KTl(SeH)2 (space group I4/m, No. 87) by r2SCAN meta-GGA => volume 23 Å³/atom
Na2Au (space group Fddd, No. 70) by r2SCAN meta-GGA => volume 25 Å³/atom; vs observed: Na2Au (I4/mcm): volume = 25.31 Å³/atom (diffraction)
Hf3InC (space group Pm-3m, No. 221) by DFT (PBEsol) => volume 18 Å³/atom
YBrF (space group P4/nmm, No. 129) by optB86b-vdW => volume 20 Å³/atom